crystal  symmetry  system  lab value  functional  remark  atomic volume [Å^3/atom]
strontium cobalt germanide SrCo$_2$Ge$_2$  I4/mmm  -  -  DFT-LDA  -  16.4
magnesium titanium boride Mg$_2$TiB$_6$  Cmmm  -  -  GGA-PBEsol  -  9.0
titanium oxide TiO$_2$  Pnma  -  TiO2 (P42/mnm): volume = 10.40 Å³/atom (diffraction)  GFN1-xTB (tight binding)  doubtful: it relaxed to a cell whose proportions differ from the given one's by over 8%  14.8
TiHfSrBaO$_6$  Pmmm  -  -  GGA-PBEsol  -  13.1
Ti$_8$CN$_3$  P2/m  at 9 GPa  -  PET-OMat-S (machine-learned potential)  -  12.1
AlB$_3$N$_4$  Imm2  at 6 GPa  -  GFN1-xTB (tight binding)  -  9.2
chromium iron oxide CrFeO$_3$  R$\bar{3}$  ε_[0001] = +2.4%, uniaxial  -  rigid-ion Morse (force field)  -  9.8
intermetallic CoCuAl  Pm  at 2.5 GPa  -  EAM (force field)  -  13.2
D019 SnTi$_3$  -  -  -  GGA-PBE  -  18.0
magnesium chloride MgCl$_2$  Pnnm  -  MgCl2 (P-3m1): volume = 22.68 Å³/atom (diffraction)  SevenNet-0 (machine-learned potential)  -  22.6
rubidium lithium sulfide RbLiS  P4/nmm  -  volume = 23.67 Å³/atom (diffraction)  PET-MAD-S 1.6 (machine-learned potential)  -  23.5
scandium indium aluminum oxide ScInAl$_2$O$_6$  R3  -  -  GGA-PBE  -  10.3